{"formula": "PbCu2FeSe4", "sg": "I-42m", "xc": "r²SCAN", "volume [Å³/atom]": 23.9}
{"formula": "Nb3Cl7", "sg": "Cmce", "experiment": "volume 22.77 Å³/atom (diffraction)", "xc": "r2SCAN+rVV10", "volume [Å³/atom]": 22.8}
{"formula": "LiMgBN2", "sg": "I-4m2", "xc": "r2SCANh", "volume [Å³/atom]": 12.5}
{"formula": "Cs3IO5", "sg": "Cmcm", "xc": "r2SCANh", "volume [Å³/atom]": 22.0}
{"formula": "K2Pt(CN)4", "sg": "Pccn", "experiment": "volume 19.88 Å³/atom (diffraction)", "xc": "HSE", "volume [Å³/atom]": 21.1}
{"formula": "CdSc8S4", "sg": "I4/m", "xc": "r²SCAN", "volume [Å³/atom]": 20.7}
{"formula": "Cu2HgGeSe2S2", "sg": "C2", "xc": "HSE", "volume [Å³/atom]": 21.8}
{"formula": "Ti3GeO8", "sg": "Immm", "xc": "HSE", "volume [Å³/atom]": 10.1}